We ran r²SCAN on wurtzite HgTe (space group P63mc) and found that its volume is 35.6 Å3/atom. As measured, HgTe (F-43m) has a volume of 33.85 Å³/atom (diffraction).
When trigonal Cs2TiF6 (space group P-3m1) is calculated with r²SCAN, the volume is 18.4 Å3/atom. In the lab, Cs2TiF6 (P-3m1) shows a volume of 18.59 Å³/atom (295 K, diffraction).
We ran revPBE on monoclinic ZrHfCN (space group Cm) (+2% (010) biaxial strain) and found that its volume is 12.9 Å3/atom.
When monoclinic ordered HgS0.75Te0.25 (space group Cm) is calculated with PBEsol, the volume is 27.5 Å3/atom.
We ran PBE on LiC (space group Immm) (+1% biaxial strain in the (010) plane) and found that its volume is 12.1 Å3/atom. Experiment gives unstrained LiC (Immm) a volume of 11.99 Å³/atom (diffraction).
We ran PBE+D3(BJ) on Mo3ReS8 (space group P-6m2) (+1.5% biaxial strain in the (0001) plane) and found that its volume is 17.6 Å3/atom.
We ran PBE on tetragonal GeIn2S2Te2 (space group I-4m2) and found that its volume is 26.7 Å3/atom.
We ran PBE+D3(BJ) on orthorhombic AlB3N4 (space group Imm2) and found that its volume is 9.8 Å3/atom.
We ran PBEsol on monoclinic Ga4SiO8 (space group C2/m) and found that its volume is 10.5 Å3/atom.
We ran PBE on IrCu3Al8 (space group C2) and found that its volume is 15.2 Å3/atom.
When cubic MgNiO2 (space group Fd-3m) is calculated with MACE-MPA-0 (machine-learned potential), the volume is 9.7 Å3/atom.
We ran PBE on tetragonal BaMnPd2 (space group P4/mmm) and found that its volume is 21.4 Å3/atom.
We ran PBEsol on TiRuSi2 (space group Pmn21) and found that its volume is 13.6 Å3/atom.
When orthorhombic ordered Si0.25Ge0.75 (space group Cmcm) is calculated with GFN1-xTB (tight binding), the volume is 23.7 Å3/atom.
We ran PBE on delta′-Ti2N (+1.5% (001) biaxial strain) and found that its volume is 13.0 Å3/atom. In the lab, unstrained Ti2N (I41/amd) shows a volume of 12.58 Å³/atom (diffraction).
When InNaO (space group P4/mmm) is calculated with PBE, the volume is 17.7 Å3/atom.